Formula & Symmetry & expt. & Functional & Formation energy from the elements [eV/atom] \\
\hline
YbIn3 & Pm-3m & - & B3LYP & -0.32 \\
BaGd$_{2}$O$_{5}$Zn & No. 62 & - & r2SCAN & -3.09 \\
L21 InMnNi$_{2}$ & - & formation enthalpy -97.99 kJ/mol (298 K, direct reaction calorimetry) & LDA & 0.00 \\
antifluorite Li$_{2}$S & - & formation enthalpy -441.4 kJ/mol (298 K) & rev-vdW-DF2 & -1.43 \\